Simulation summary

## trigonal Se [P3221], -1.5% uniaxial strain along [11-20]
r2SCAN+rVV10 results
remark: doubtful: it relaxed to a cell whose proportions differ from the given one's by over 8%; without LO-TO splitting
highest zone-center phonon: 229 cm-1
experimental value: unstrained Se (trigonal, P3121): highest zone-centre phonon 237 cm⁻¹ (A1 mode, Raman scattering)

## HfO5W [No. 31], uniaxial [001] strain of -1.5%, laterally clamped
DFT-PBE results
energy relative to the unstrained cell: 3.060 meV/atom
uniaxial stress, positive in tension: -4.135 GPa

## N7Ti4V3 [No. 12]
DFT-PBEsol results
volume: 9 Å³/atom

## GeNi3Si2 [No. 25]
DFT-PBE results
density of states within about 0.4 eV of the Fermi level: 0.306 states/eV per atom

## ordered Hf0.375Zr0.625N [No. 156]
optB88-vdW results
remark: doubtful: it includes the strain energy of another functional's geometry
formation energy: -2.0 eV/atom

## AlN3Sc2 [No. 8]
DFT-PBEsol results
hole mass (harmonic mean over directions): 0.421 m_e

## CoMnS [No. 216], at 1.5 GPa
DFT-PBEsol results
magnetic moment: 1.3 μB/atom

## Ba2HfO6Pb [No. 123]
DFT-PBE results
volume: 16 Å³/atom

## CNb [No. 194]
rev-vdW-DF2 results
volume: 13 Å³/atom
experimental value: CNb (Fm-3m): volume 11.16 Å³/atom (diffraction)

## O3PbZr [No. 99]
DFT-HSE06 results
calculated band gap: 3.2 eV

## Mo2Ru3 [No. 164], at 2.5 GPa
DFT-r2SCAN results
density of states within about 0.2 eV of the Fermi level: 0.937 states/eV per atom

## BN2Sc [No. 59]
MACE-MPA-0 (machine-learned potential) results
remark: doubtful: it relaxed to a cell whose proportions differ from the given one's by over 8%
formation energy: -0.8 eV/atom

## HfPtS4 [No. 10], uniaxially strained by -1% along [100]
PBE+D3(BJ) results
volume: 20 Å³/atom

## CrMo3N4 [No. 164]
DFT-PBEsol results
density of states within about 0.2 eV of the Fermi level: 0.565 states/eV per atom
shear modulus (Hill average): 245.7 GPa
Young's modulus (Hill average): 606.6 GPa
elastic constant C11: 626.1 GPa
elastic constant C12: 213.7 GPa
elastic constant C13: 238.5 GPa

## ordered Si0.5Ge0.5 [No. 25]
Tersoff (force field) results
bulk modulus: 86 GPa

## AsGaInSb [No. 160]
DFT (LDA) results
density of states within about 0.2 eV of the Fermi level: 0.097 states/eV per atom